1. Sn8TeS7 [Cm]: r2SCAN+rVV10 electron effective mass 0.31 m_e
2. AlGa4N3As2 [P1]: PBE0 calculated band gap 2.3 eV
3. Hf3ZrS7Te [Pm]: r2SCAN+D3(BJ) lattice constant a 6.368 Å, lattice constant b 3.677 Å, lattice constant c 12.17 Å
4. Sn7Ge2Si5 [Imm2], Bi_Sn center (site 6 of 7), 1 in 14: r²SCAN substitution energy 0.9 eV
5. WPt5 [R32], neutral W_Pt center (next to 9 Pt and 3 W), 24-atom cell, Pt-rich: SG4 (remark: doubtful: it includes the strain energy of another functional's geometry) formation energy 1.4 eV
6. LaRhSi2 [P21/m]: PET-OMat-S (machine-learned potential) formation energy -0.9 eV/atom
7. CoIn2O4 [Fd-3m], neutral V_Co center, 28-atom cell: r2SCAN+rVV10 net spin moment of the cell 11 μB, largest spin moment on one atom 2.953 μB
8. zircon-type YAsO4 [I41/amd]: GGA-PBEsol volume 13 Å³/atom [experiment: volume = 12.40 Å³/atom (diffraction)]
9. Al2Se5 [C2/m], two-dimensional crystal, 2 layers: LDA electron effective mass 0.25 m_e
10. Ga4Al3As7 [P1], neutral As_Ga center (site 2 of 2), 42-atom cell: HSE calculated widest gap near the Fermi level 0.995 eV, calculated gap between filled and empty levels 0.995 eV
11. ilmenite-type ZnSnO3, (11-20) face, 10.6 Å film: MACE-MPA-0 (machine-learned potential) surface energy 1.1 J/m2
12. ThOPo [P4/nmm], sheet, 2 layers: rVV10 electron affinity 4.5 eV
13. LaIrGa3 [I4mm]: PET-OMat-S (machine-learned potential) bulk modulus 82 GPa
14. Hf2TiMoN2 [Amm2]: r²SCAN lattice constant a 3.159 Å, lattice constant b 7.483 Å, lattice constant c 6.964 Å
15. L12 TiPt3, Zr_Pt center, 16.7% Zr: PBEsol+SOC density of states within about 0.4 eV of the Fermi level 0.762 states/eV per atom
16. HfZrSe3Te [P-3m1], neutral V_Se center (site 1 of 3), 36-atom cell: OFR2 density of states within about 0.4 eV of the Fermi level 0.362 states/eV per atom
17. BaAg2 [P6/mmm], (11-20) face, 12.0 Å film: HSE work function 2.9 eV
18. BaMgAgGa [R3m]: PET-OMat-S (machine-learned potential) lowest optical phonon at the zone centre (negative if imaginary) 56.05 cm⁻¹
19. Ta2W [P-3m1]: HISS density of states within about 0.2 eV of the Fermi level 0.690 states/eV per atom, mean Fermi velocity 5.123 10⁵ m/s
20. Nb2Rh3Zn [P4/mmm]: HSE (remark: doubtful: it includes the strain energy of another functional's geometry) formation energy -0.6 eV/atom
21. Sc5Al3 [P4/mmm], (110) face, 8.8 Å film: HSE work function 3.3 eV
22. Ru2CoCuAl2 [P4/mmm], (110) face, 4.1 Å film: HSE density of states within about 0.2 eV of the Fermi level 0.445 states/eV per atom, spin polarisation near the Fermi level 14.20 %, largest spin moment on one atom 1.647 μB
23. MgSc2ZrO [P4/mmm]: HSE density of states within about 0.4 eV of the Fermi level 0.501 states/eV per atom
24. MnFe2Ni3 [C2/m]: r²SCAN density of states within about 0.2 eV of the Fermi level 0.895 states/eV per atom, spin polarisation near the Fermi level -67.72 %, largest spin moment on one atom 3.619 μB
25. Ru2Ni3Al5 [Cmmm]: r2SCAN+rVV10 (remark: doubtful: it includes the strain energy of another functional's geometry) formation energy -0.7 eV/atom
26. CuBC4N4 [P-43m], P_N center, 1 in 16: r²SCAN lattice constant a 5.434 Å, mean distance from the doped site to its nearest neighbour 1.536 Å, change in volume per atom 2.691 %
27. Bi2AsTe [R-3m], (10-10) surface, 5.2 Å film: GGA-PBEsol (remark: doubtful) density of states within about 0.2 eV of the Fermi level 0.265 states/eV per atom
28. La5Ir2Zn5 [C2/m]: GGA-PBEsol formation energy -0.4 eV/atom
29. IrRh2In4, slab model of the (10-11) surface, about 8 Å thick (on the ordered crystal's own axes): GGA-PBEsol lattice constant a 4.493 Å, lattice constant b 14.71 Å, mean distance to the nearest neighbour 2.640 Å, height between the outermost atoms 6.703 Å
30. Zr2Fe2In [P4/mbm], Na substituting for Zr, 1 in 12: MS-PBEl density of states within about 0.4 eV of the Fermi level 0.757 states/eV per atom, spin polarisation near the Fermi level -10.40 %, net spin moment of the cell 20.68 μB, largest spin moment on one atom 2.343 μB
31. RbBi2Br7 [P-1], (110) surface, 12.7 Å film: HSE (remark: doubtful: it includes the strain energy of another functional's geometry) surface energy 0.1 J/m2
32. Sr2IrN2 [I4/mmm], (001) face, 12.4 Å film: HSE calculated band gap 0.0 eV